Calculated properties

Task: estimate the WC result for Pt2Mo-type Ni₂V.
Answer: electronic density of states near the Fermi level (within about 0.2 eV) 0.855 states/eV per atom and average v_F 3.505 10⁵ m/s

Q: What does PET-OMAD-S (machine-learned potential) give for the Cd-Ag compound CdAg₅ in P4/mmm?
A: The E_form is 0.0 eV per atom.

Q: What does DFT (PBEsol) give for hawleyite (cadmium sulphide)?
A: The isotropic average of the lattice thermal conductivity tensor at room temperature is 15.73 W/(m K) and the direction-averaged lattice contribution to the thermal conductivity at room temperature with every element isotopically pure is 16.63 W/(m K).
Experimentally, CdS (P63mc) has a thermal conductivity of 20 W/(m K) (283 K, handbook value).

Task: estimate the r2SCAN+D4 result for BaAl₂O₄ (barium aluminate) in Ama2.
Answer: E_form -3.4 eV per atom
In experiments on BaAl2O4 (P63), the formation enthalpy is -2327.6 kJ/mol (298 K).

Task: estimate the DFT (PBEsol) result for the Ti-In compound Ti₃In in I4/mmm (uniaxial strain ∥ [001]: -1%).
Answer: volume 17 Å³/atom

Q: What does r2SCAN meta-GGA give for ordered Hg₀.₅Zn₀.₅SnSb₂ in I4̄ (sheared by +1.5% between the [110] and [001] axes)?
A: The lowest zone-center optical phonon frequency (negative if imaginary) is 33.24 1/cm.

Task: estimate the r2SCAN meta-GGA result for ordered In₀.₇₅Ga₀.₂₅Bi in I4̄2m.
Answer: E_form -0.1 eV per atom

Task: estimate the WC result for NaRhBr₆ (sodium rhodium bromide) in R3̄.
Answer: compression modulus 23 GPa

Task: estimate the r2SCAN meta-GGA result for ordered Ta₀.₅Nb₁.₅Au in Amm2 (remark: without LO-TO splitting).
Answer: highest Γ-point phonon frequency 248 1/cm

Task: estimate the r2SCAN meta-GGA result for B20 AlPt ((111)-plane biaxial strain: +1.6%).
Answer: lowest zone-center optical phonon frequency (negative if imaginary) 92.20 1/cm

Q: What does PET-OMat-S (machine-learned potential) give for the Ba-Pd compound BaPd in R3̄m?
A: The lowest zone-center optical phonon frequency (negative if imaginary) is 48.06 1/cm.

Task: estimate the BEEF-vdW result for GeHgS in P3m1 ((0001)-plane biaxial strain: -2.4%).
Answer: strain-induced change in total energy 6.306 meV atom⁻¹ and mean in-plane stress σ_∥ (positive = tensile) -1.395 GPa

Q: What does DFT (PBEsol) give for Au₂GeTe₄Zn in I4̄2m?
A: The electronic density of states near the Fermi level (within about 0.2 eV) is 0.225 states/eV per atom, the VRH shear modulus G is 16.02 GPa, the E_VRH is 43.74 GPa, the elastic tensor component C11 is 67.48 GPa, the elastic tensor component C12 is 45.66 GPa and the elastic tensor component C13 is 48.53 GPa.

Task: estimate the r2SCAN+SOC result for the Ba-Pd-Cu compound BaPd₂Cu₃ in P6/mmm.
Answer: electronic density of states near the Fermi level (within about 0.2 eV) 0.277 states/eV per atom

Task: estimate the SOGGA11 result for Ba₂SrRuO₆ (barium strontium ruthenium oxide) in I4/m ((001)-plane biaxial strain: -0.5%) (remark: not the ground state).
Answer: electronic density of states near the Fermi level (within about 0.2 eV) 0.579 states/eV per atom, degree of spin polarisation around E_F 96.04 %, largest single-site spin moment (m_max) 1.252 μ_B, strain-induced change in total energy 0.567 meV atom⁻¹ and mean in-plane stress σ_∥ (positive = tensile) -0.683 GPa

Q: What does HSE06 hybrid DFT give for AlB2-type calcium disilicide in P6/mmm (under 10 GPa pressure)?
A: The calculated electronic band gap is 0.0 eV.
As measured, CaSi2 (Cc type, tetragonal) at ambient pressure has a band gap of 0 eV (a metal, no gap).

Task: estimate the PET-OMat-S (machine-learned potential) result for ordered Al₀.₇₅In₀.₂₅Te in I4̄2m (remark: doubtful: the cell and its end members may not have kept one structure).
Answer: enthalpy of mixing ΔH_mix from the I4/mcm end members InTe and AlTe 89.95 meV atom⁻¹

Task: estimate the HSE12s result for the Y-Ag-Ga compound YAg₂Ga₂ in I4/mmm.
Answer: volume 20 Å³/atom

Q: What does DFT (PBEsol) give for CdMg₆S₇ (cadmium magnesium sulfide) in R3m?
A: The Debye temperature from elastic wave velocities is 316.8 K.

Task: estimate the LDA (VWN) result for NaCaP (sodium calcium phosphide) in F4̄3m.
Answer: CBM effective mass 0.69 m₀

Task: estimate the PBEsol+D3(BJ) result for Sr₂AuP (strontium gold phosphide) in R3̄m.
Answer: volume 29 Å³/atom

Q: What does PBEsol+SOC give for CoPt3 in C2/m (+1.2% biaxial strain in the (001) plane)?
A: The total magnetic moment per atom is 0.7 Bohr magnetons per atom.
Experimentally, unstrained Co0.25Pt0.75 (Pm-3m) has a saturation moment per atom of 0.7 μB.

Q: What does r2SCAN meta-GGA give for Rb₃GaH₆ (rubidium gallium hydride) in Fm3̄m?
A: The calculated smallest direct gap is 2.594 eV.

Q: What does HSE06 hybrid DFT give for As₄B₃In in Cm?
A: The E_form is 0.1 eV per atom.